First-principles data

Calculations on BiCuSeO in P4/nmm (-3% biaxial strain in the (110) plane) with DFT (PBEsol) (remark: doubtful: the gap is so narrow that the bands may be inverted) yield a hole conductivity effective mass (directional harmonic mean) of 0.424 m_e. Experimentally, unstrained BiCuSeO (P4/nmm) has a hole mass of 0.6 m_e (powder). With DFT (PBEsol), we obtain for CoO3Zn in #148 ([0001] axis strained uniaxially by +0.5%) a maximum local spin moment of 0.657 μ_B, an elastic strain energy of 0.055 meV per atom and a stress along the uniaxial loading direction (positive for tension) of 0.937 GPa. Calculations on BiSbTe3 in #12 with PBE+D3(BJ) yield a volume per atom of 32 Å³/atom. Calculations on HfSSe in #156 (under biaxial strain of +0.5% in the (0001) plane) with vdW-DF (remark: without LO-TO splitting) yield a maximum zone-center phonon frequency (no LO-TO splitting) of 287 cm⁻¹. With GFN1-xTB (tight binding), we obtain for ordered Ge0.25Si0.75 in #8 ([100] axis strained uniaxially by +0.5%) a calculated band gap Eg of 0.5 eV. Calculations on Gd2O2Y in #139 with MACE-MPA-0 (machine-learned potential) yield a G_Hill of 26.93 GPa, an E_VRH of 70.29 GPa, a C11 of 105.7 GPa, a C12 of 41.83 GPa, a C13 of 39.21 GPa and a C33 of 90.17 GPa. Calculations on BST50 in #160 with GW (G₀W₀@PBEsol) yield a calculated band gap Eg of 3.7 eV. When Ba0.5Sr0.5TiO3 (alloy, Pm-3m) is measured, the optical gap is 3.05 eV (film, spin-coated at 5500 rpm on Si(100), annealed 850 C, reflectance Tauc plot). With DFT (PBE), we obtain for CuPt-ordered GaP0.5As0.5 ([0001] axis strained uniaxially by +2.4%) an average transverse strain of -0.379 %.